Computed values

Compound; Symmetry; Case; Method; Remark; Result; observed
TiGeO4; Cmmm; +2% biaxial strain in the (100) plane; DFT (PBE); -; calculated min. direct gap 1.073 eV; -
pyrochlore Zr2La2O7; -; under uniaxial strain of +4.5% in the [001] direction, other dimensions fixed; HSE06 hybrid DFT; -; calculated band gap 5.49 eV; -
Fe2YSi2; I4/mmm; -; rev-vdW-DF2; -; calculated band gap 0.00 eV; -
alpha-Zn3P2; #137; +1% biaxial strain parallel to (001); DFT (PBEsol); -; calculated band gap 0.18 eV; unstrained Zn3P2 (P42/nmc): band gap 1.5 eV
Ba3Cd2As4; C2/m; -2.4% uniaxial strain along [010]; DFT (PBE); -; "a-axis lattice constant 17.36 Å; b-axis lattice constant 4.543 Å; lattice parameter c 7.489 Å; crystal density 5.681 g/cm^3; average nearest-neighbor distance 2.913 Å; shortest bond length from Cd to its first coordination sphere 2.751 Å"; Ba3Cd2As4 (C2/m): a = 17.089, b = 4.608, c = 7.304 Å (single crystal, 296 K, single-crystal X-ray diffraction, on the paper's own axes)
orthorhombic WTiAs2; #44; -; PET-OMat-S (machine-learned potential); without LO-TO splitting; highest phonon wavenumber at q = 0 (without LO–TO splitting) 322 cm-1; -
tetragonal TaScBa2O6; #123; -; DFT (PBE); -; enthalpy of formation -3.16 eV atom⁻¹; -
SnTaS4; -; 2D slab, uniaxial strain of -0.75% in the sheet plane, transverse to the shortest primitive vector; DFT (PBEsol); -; "a-axis lattice constant 3.505 Å; b-axis lattice constant 6.378 Å; average nearest-neighbor distance 2.477 Å; vertical height h between the lowest and highest atoms 2.892 Å; shortest bond length from S to its first coordination sphere 2.443 Å; longest S bond length in the first coordination shell 2.617 Å"; -